Computed values

Sc2MgHf in R-3m was studied in DFT-r2SCAN, where its volume equals 23.7 Å³ per atom.
NaTa3O8 in P21/m was studied in DFT-r2SCAN, where its volume equals 15.5 Å³ per atom. When NaTa3O8 (Ibam) is measured, the volume is 11.05 Å³/atom (diffraction).